Simulation summary

1. hexagonal cadmium selenide: RS-DDH theoretical E<sub>g</sub> 1.66 eV [expt.: band gap = 1.74 eV (300 K)]
2. HfVO4 [I41md]: LDA theoretical E<sub>g</sub> 0.00 eV
3. In<sub>2</sub>AuAg [Fm-3m]: PET-OMAD-S (machine-learned potential) wavenumber of the lowest-lying optical phonon at the Brillouin zone centre (negative if imaginary) 54.79 cm-1
4. Ag<sub>2</sub>HgGeS<sub>4</sub> [I-4]: PBEsol C<sub>13</sub> 58.40 GPa, C<sub>33</sub> 76.71 GPa, C<sub>44</sub> 22.37 GPa, Voigt-Reuss-Hill Poisson ratio ν<sub>VRH</sub> 0.383, polycrystalline longitudinal sound velocity 3.913 km s⁻¹, shear sound speed (polycrystalline) 1.706 km s⁻¹
5. PbZn3Se2Te2 [Cm]: PBEsol volume 28.4 Å^3/atom
6. CdHg<sub>2</sub>Be<sub>2</sub>O<sub>5</sub> [R3m]: HSE06 theoretical E<sub>g</sub> 0.99 eV
7. AgGaSTe [I2<sub>1</sub>2<sub>1</sub>2<sub>1</sub>]: r²SCAN-L theoretical E<sub>g</sub> 0.91 eV
8. Ti<sub>5</sub>Ru [Cmmm]: HSE06 volume 16.2 Å^3/atom
9. post-perovskite magnesium metagermanate, -0.5% biaxial strain in the (100) plane: HSE12 theoretical minimum vertical band gap 5.372 eV [expt.: unstrained MgGeO3 (Pbca): optical gap = 5.68 eV (polycrystal, 295 K, diffuse reflectance)]
10. CuSnS<sub>3</sub> [R-3]: HLE17 theoretical E<sub>g</sub> 0.00 eV
11. Ba2Zn [I4/mcm]: LDA formation energy per atom -0.05 eV per atom
12. AcAgOTe [P4/nmm]: r2SCAN (remark: without LO-TO splitting) top zone-centre optical mode 396 cm-1
13. AlInGaBAs4 [Pm], at 6 GPa: r²SCAN+D3(BJ)-ATM volume 20.0 Å^3/atom
14. TiNbFe [Imma]: HSE06 Debye characteristic temperature from elastic data 436.6 K
15. Mg<sub>2</sub>CoSn [P6<sub>3</sub>/mmc], -1% uniaxial strain along [11-20]: PBEsol (remark: without LO-TO splitting) top zone-centre optical mode 291 cm-1
16. Na<sub>2</sub>HfAs<sub>2</sub> [P-3m1]: PBEsol electronic DOS in a window of about ±0.2 eV centered on the Fermi energy 0.127 states/eV per atom